DFT results

monoclinic GaAlO3 (space group C2/m)
functional: SevenNet-0 (machine-learned potential)
formation energy: -2.47 eV per atom

W<sub>2</sub>TiVO<sub>8</sub> (space group Immm), neutral Ti<sub>W</sub> center, 36-atom supercell
functional: GGA-PBE
remark: not the ground state
mean outward shift of the defect site's first shell of neighbours: 0.009 Å
largest shift of a host atom: 0.137 Å

ordered CdS<sub>0.5</sub>Se<sub>0.25</sub>Te<sub>0.25</sub> (space group Pm)
functional: GGA-PBEsol
remark: doubtful: the gap is so narrow that the bands may be inverted
hole mass (harmonic mean over directions): 0.148 m_e

R8 Ge (space group R-3), (10-10) surface, 6.4 Å film, hydrogen-capped
functional: GGA-PBEsol
ionization potential: 4.80 eV

vacancy-ordered double perovskite cesium hexachloroplatinate (space group Fm-3m)
functional: r2SCAN+SOC
volume: 30.7 Å³ per atom
lab value: volume 29.41 Å³/atom (diffraction)

graphite (C) (space group P63/mmc), neutral C vacancy (site 2 of 2), under +3% of biaxial strain in the (0001) plane, 48-atom cell
functional: rVV10
remark: doubtful: the moment doesn't fit the electron count, so bands are partly filled on this k-mesh
net spin moment of the cell: 2.135 μB
largest spin moment on one atom: 0.218 μB

Cd2STe (space group R3m), neutral Te-on-S antisite, 28-atom cell, from the pure elements
functional: PET-OMat-S (machine-learned potential)
formation energy: 0.22 eV

V<sub>3</sub>CN<sub>2</sub> (space group P-3m1), B<sub>C</sub> center, on 1 of 4 sublattice sites
functional: GGA-PBE
substitution energy: 0.31 eV

zincblende silicon carbide(110), 9.2 Å layer with hydrogen surface passivation
functional: SevenNet-l3i5 (machine-learned potential)
surface energy relative to the bulk and H2 molecules: -0.167 J/m²

SnGeSiN<sub>4</sub> (space group Cm)
functional: GGA-PBE
lattice constant a: 10.29 Å
lattice constant b: 5.993 Å
lattice constant c: 5.955 Å

L12 PtFe<sub>3</sub>
functional: DFT-LDA
net magnetic moment: 2.00 μB per atom
lab value: saturation moment per atom 2.15 μB

Cd3PbS2Se2 (space group I4/mmm)
functional: r²SCAN
remark: doubtful: the cell and its end members may not have kept one structure
energy of mixing from Pb2SSe and Cd2SSe in the P4/mmm structure: 22.07 meV/atom

In<sub>3</sub>Al<sub>3</sub>P<sub>3</sub>Sb<sub>2</sub>As(10-10) (space group P31m), 18.9-Å-thick slab
functional: DFT-LDA
remark: doubtful: it includes the strain energy of another functional's geometry
surface energy: 0.40 J/m²

barium stannate (space group Cmmm), neutral V<sub>Ba</sub> center, referenced to the elemental phases, 30 atoms per supercell, biaxial ε<sub>∥</sub> = -1.2% in (110)
functional: PBE+D3
remark: doubtful: it includes the strain energy of another functional's geometry
formation energy: 9.08 eV

zinc-blende CdSe (space group F-43m)
functional: GGA-PBE
formation energy: -0.63 eV per atom
lab value: CdSe (P63mc): formation enthalpy -144 kJ/mol (at 298 K, from vapour pressures and emf measurements)

WMo3S4Se4 (space group P3m1), neutral Se vacancy (site 1 of 4), 36-atom cell, from the pure elements
functional: PET-OMAD-S+D3(BJ) (machine-learned potential)
formation energy: 3.08 eV

Nb4Se7Te (space group P3m1), neutral Te-on-Se antisite (site 2 of 7), 36-atom cell, from the pure elements
functional: PET-OMat-S (machine-learned potential)
remark: doubtful: it includes the strain energy of another functional's geometry
formation energy: 0.75 eV

TiP-type hafnium phosphide(11-20), 7.3-Å-thick slab
functional: r²SCAN
work function: 4.01 eV

GeSi<sub>2</sub>N<sub>4</sub> (space group P2<sub>1</sub>/m), Al<sub>Ge</sub> center, on 1 of 4 sublattice sites
functional: MACE-MPA-0 (machine-learned potential)
substitution energy: -1.74 eV

HfNb<sub>3</sub>Ti<sub>2</sub>C<sub>6</sub>(100) (space group C2/m), 6.6-Å-thick slab
functional: AM05
work function: 3.69 eV

TaPO (space group P2<sub>1</sub>/c)
functional: SevenNet-0 (machine-learned potential)
lowest optical phonon at the zone centre (negative if imaginary): -73.71 cm⁻¹

CoNi<sub>2</sub>Cu<sub>2</sub> (space group I4/mmm)
functional: GGA-PBEsol
net magnetic moment: 0.51 μB per atom

HInO<sub>2</sub>(100) (space group Pmn2<sub>1</sub>), 8.2-Å-thick slab
functional: GGA-PBEsol
calculated smallest direct gap: 1.516 eV
lab value: HInO2 (Pmn21): optical gap 3.7 eV (at an unstated temperature, by diffuse reflectance, on a powder)

AlNO<sub>4</sub>(001) (space group P2<sub>1</sub>), 7.9-Å-thick slab
functional: PBE+D3
ionization potential: 8.28 eV